DFT results

[r2SCAN] face-centered cubic Pt, P = 6 GPa: V/N = 15.0 Å³/atom; vs experiment: Pt (Fm-3m) at ambient pressure: volume = 15.08 Å³/atom (diffraction)
[PBE] hexagonal Ag1 Ge1 Y1 (space group #189), -2% strain applied along the [11-20] axis: V/N = 20.9 Å³/atom
[MACE-MPA-0 (machine-learned potential)] tetragonal Gd1 Li1 O1 S1 (space group #129), -1% equibiaxial strain in (001): V/N = 16.2 Å³/atom
[MACE-MPA-0 (machine-learned potential)] trigonal Li1 Na1 S2 (space group #156), P3m1 configuration, 50% heteroatomic pairs: V/N = 19.9 Å³/atom
[PET-OMat-S+D3(BJ) (machine-learned potential)] orthorhombic Cr1 O4 Sb1 (space group #63) (remark: not the ground state): V/N = 12.5 Å³/atom
[WC] GeSi5 (space group P3m1): V/N = 20.4 Å³/atom
[optB88-vdW] rhombohedral In2 S1 Se1 (space group #160): V/N = 29.0 Å³/atom
[MACE-MPA-0 (machine-learned potential)] orthorhombic Co1 Mn1 Ni1 Pd1 (space group #25), +1.5% equibiaxial strain in (100): V/N = 13.1 Å³/atom
[PBEsol] orthorhombic Ce1 O1 Rb1 Se1 (space group #25), +1.2% equibiaxial strain in (001): V/N = 30.6 Å³/atom
[vdW-DF] 2H-AlCuO2 (space group P63/mmc): V/N = 10.6 Å³/atom; vs experiment: volume = 9.99 Å³/atom (diffraction)
[r2SCAN+rVV10] tetragonal In1 Li1 O2 (space group #141), -1.5% equibiaxial strain in (001): V/N = 10.7 Å³/atom
[r2SCAN] hexagonal N6 Ti1 Zr5 (space group #187): V/N = 11.7 Å³/atom
[LDA] trigonal Ga1 In1 P1 Sb1 (space group #156), -2.4% equibiaxial strain in (0001): V/N = 25.3 Å³/atom
[SevenNet-l3i5 (machine-learned potential)] tetragonal Al3 As2 P1 (space group #119): V/N = 22.5 Å³/atom
[PET-OMAD-S (machine-learned potential)] hcp Re (space group #194): V/N = 14.6 Å³/atom; vs experiment: volume = 14.71 Å³/atom (diffraction)
[LAK] rhombohedral Br1 Cl1 Li1 Na1 (space group #160): V/N = 21.2 Å³/atom